Calculated properties

r²SCAN run on Au2Sn3Pb (P42/mcm) finished: energy of formation = -0.03 eV/atom
MACE-MPA-0 (machine-learned potential) run on ordered Nb0.75Ta0.25Ru (P4/mmm) finished: energy of formation = -0.23 eV/atom
LDA run on ordered Al0.625Ga0.375Sb0.5As0.5 (Cm) (remark: doubtful: it includes the strain energy of another functional's geometry) finished: energy of formation = -0.09 eV/atom
mBEEF run on ordered Sr2CaSn0.5Ge0.5S4 (C2/m) (remark: doubtful: it includes the strain energy of another functional's geometry) finished: energy of formation = -1.82 eV/atom
PBEsol run on Sc4LiAg3 (P4/mmm) finished: energy of formation = -0.18 eV/atom
SevenNet-0 (machine-learned potential) run on SrB2PtO6 (R-3) finished: energy of formation = -2.06 eV/atom
MACE-MPA-0 (machine-learned potential) run on C18H8N4Se2 (C2/m) (remark: doubtful: it includes the strain energy of another functional's geometry) finished: energy of formation = 0.07 eV/atom
HSE06 run on ordered Cs0.5Li1.5S (P-4m2) finished: energy of formation = -0.98 eV/atom
PBEsol run on ordered Cd0.5Zn0.5S0.25Se0.75 (R3m) finished: energy of formation = -0.59 eV/atom
PBEsol run on TeS3O8 (C2) finished: energy of formation = -1.09 eV/atom
MS2 run on SrAuO2 (Cmmm) (remark: doubtful: it includes the strain energy of another functional's geometry) finished: energy of formation = -1.54 eV/atom
r²SCAN run on Mo3P2 (P4/mbm) finished: energy of formation = -0.26 eV/atom
r²SCAN run on Nb2Ir3Co3 (P-6m2) finished: energy of formation = -0.38 eV/atom
r²SCAN run on ordered Cd0.75Mg0.25S0.75Te0.25 (Amm2) finished: energy of formation = -0.77 eV/atom
MACE-MPA-0 (machine-learned potential) run on La2Sb (I4/mmm) finished: energy of formation = -0.92 eV/atom; vs measured: formation enthalpy -293.8 kJ/mol (300 K, direct-reaction isoperibol calorimetry)
r²SCAN run on La5AgS8 (I-4) finished: energy of formation = -2.26 eV/atom